Au3Cu (space group Pm-3m), +2% biaxial strain in the (110) plane / DFT (r2SCAN) / volume 16.4 Å³ per atom [measured: unstrained Au3Cu (Pm-3m): volume 15.58 Å³/atom (diffraction)]
Au3Al2RhS6 (space group C2/m) / DFT (r2SCAN) / volume 19.1 Å³ per atom
PdZrGeSi (space group Pmn2₁) / DFT (r2SCAN) / volume 16.6 Å³ per atom
MgCaAsCl (space group R3̄m), P = 6 GPa / DFT-LDA / volume 20.7 Å³ per atom